formula, space group, system, method, remark, result, experiment
CdSnO3 (cadmium metastannate), "R32, No. 155", +1.5% isotropic strain within the (11-20) plane, PBE, -, strain energy 3.222 meV atom⁻¹; average in-plane stress (tensile positive) 2.629 GPa, -
HfWS4, "P-3m1, No. 164", cell parameters taken from WMoS4, PBE+D3(BJ), -, theoretical band gap Eg 0.00 eV, -
Sb2Se3, -, sheet, LDA, -, electron affinity (EA) 5.08 eV, -
Al2BN3, "P3m1, No. 156", at a pressure of 4 GPa, PBEsol, -, atomic volume 8.9 Å³ per atom, -
Co9WTa2, "R3m, No. 160", [0001] axis strained uniaxially by -0.75%, vdW-DF-cx, -, D(E) averaged from about 0.4 eV below to about 0.4 eV above EF 0.982 states/eV per atom; strain energy 0.956 meV atom⁻¹; applied uniaxial stress (σ > 0 for tension) -3.590 GPa, -
Ga2Tl2SeTe3, "Fmm2, No. 42", -, HSE06@PBE, "doubtful: the k-points may have missed a band edge, or a crossing of bands", theoretical band gap Eg 0.61 eV, -
GaInSe2, "P6_3mc, No. 186", -, PBE+D3(BJ), -, theoretical band gap Eg 0.43 eV, -
VMo2Ta3C6, "Pm, No. 6", -, r2SCAN, -, D(E) averaged from about 0.4 eV below to about 0.4 eV above EF 0.429 states/eV per atom, -
GeSb2Se4, -, 2D slab, HSEsol, doubtful, ionization potential (IP) 5.08 eV, -
Fe2Ca2OS2F2, "I4/mmm, No. 139", -, PBEsol, doubtful, magnetization M 0.69 Bohr magnetons per atom, -
wurtzite indium nitride, -, +1% isotropic strain within the (0001) plane, PBEsol, -, a-axis length 3.567 angstrom; lattice constant c 5.660 angstrom; crystal density 6.860 g/cm³; mean nearest-neighbor separation 2.164 angstrom; shortest In nearest-neighbour distance 2.164 angstrom; longest In–X distance (X = first-shell neighbor) 2.167 angstrom, "unstrained InN (P63mc): density 6.89 g/cm³ (298 K, Archimedean displacement); unstrained InN (wurtzite, P63mc): a = 3.545, c = 5.703 Å (298 K)"
rutile magnesium fluoride, -, -, PBEsol, -, atomic volume 11.0 Å³ per atom, volume 10.73 Å³/atom (diffraction)
AlInN2, "P3m1, No. 156", [0001] axis strained uniaxially by +0.75%, GW (G0W0@PBE), -, theoretical minimum direct band gap 1.625 eV, "Al0.5In0.5N (alloy, wurtzite, P63mc): optical gap 2.56 eV (film, sputtered on sapphire, degenerate n-type 10^20-10^21 cm-3, Burstein-Moss shifted)"
HfSnS2Se2, P3m1, -3% biaxial strain in the (0001) plane, HSE06@PBE, -, theoretical minimum direct band gap 1.851 eV, -
cubic cadmium fluoride, -, -, PBE, -, atomic volume 13.8 Å³ per atom, volume 13.03 Å³/atom (diffraction)
In2CuNi, "C2/m, No. 12", -, r2SCAN, -, heat of formation -0.16 eV atom⁻¹, -
AlGaPAs, Pmc21, +3.6% shear strain between [001] and [010], PBE+D3(BJ), -, conduction-band effective mass 0.24 m₀, -
FeCrBAs, "Pmn2_1, No. 31", -, r2SCAN, doubtful: it includes the strain energy of another functional's geometry, heat of formation 0.17 eV atom⁻¹, -
CsCl-type AgSc, -, -, rev-vdW-DF2, -, D(E) averaged from about 0.2 eV below to about 0.2 eV above EF 0.842 states/eV per atom; mean Fermi velocity ⟨vF⟩ 4.358 10⁵ m/s; shear modulus (VRH average) 30.12 GPa; Hill-averaged Young's modulus 80.88 GPa; elastic constant C11 107.2 GPa; elastic constant C12 74.86 GPa, -
ZnCdTe2, "P3m1, No. 156", -, r2SCAN, -, atomic volume 31.9 Å³ per atom, -
cubic ZrO2, Fm-3m, -, r2SCAN+SOC, -, atomic volume 11.0 Å³ per atom, volume 11.34 Å³/atom (diffraction)
Ti2HfSr3O9, "P4/mmm, No. 123", -, PBE, -, a-axis length 4.028 angstrom; lattice constant c 11.98 angstrom; crystal density 5.822 g/cm³; mean nearest-neighbor separation 2.141 angstrom; shortest O nearest-neighbour distance 1.930 angstrom; longest O–X distance (X = first-shell neighbor) 2.109 angstrom, -
ZnCO3, R-3c, on the lattice of CdCO3, PBE, doubtful, hole eff. mass (directional harmonic avg.) 2.350 m₀, -
Zn3HgTe4, "P3m1, No. 156", -, PET-OMat-S+D3(BJ) (machine-learned potential), -, heat of formation -0.29 eV atom⁻¹, -
GdReB4, Pbam, -, PBE+U, -, atomic volume 10.6 Å³ per atom, -
Ga5AlP6, Cm, +1.5% biaxial strain in the (001) plane, PBEsol, -, hole eff. mass (directional harmonic avg.) 0.280 m₀; strain energy 4.228 meV atom⁻¹; average in-plane stress (tensile positive) 2.311 GPa, -
Ag2Ta, "I4/mmm, No. 139", at a pressure of 9 GPa, PBEsol, -, D(E) averaged from about 0.2 eV below to about 0.2 eV above EF 0.630 states/eV per atom; mean Fermi velocity ⟨vF⟩ 6.344 10⁵ m/s, -
Al9NiTaTi, "Fmm2, No. 42", -, PET-OMat-S (machine-learned potential), -, heat of formation -0.26 eV atom⁻¹, -
ZrTaSe4, "P-3m1, No. 164", -, PBE+D3(BJ), -, D(E) averaged from about 0.4 eV below to about 0.4 eV above EF 0.518 states/eV per atom, -
cubic K3Bi, Fm-3m, -, PBEsol, -, Poisson's ratio (Voigt–Reuss–Hill average) 0.277, -
Rb3Co2ZnF9, Cm, -, PBE+U, -, heat of formation -2.70 eV atom⁻¹, -
GaB7N4P4, "Pmm2, No. 25", -, PBE+D3(BJ), -, atomic volume 12.4 Å³ per atom, -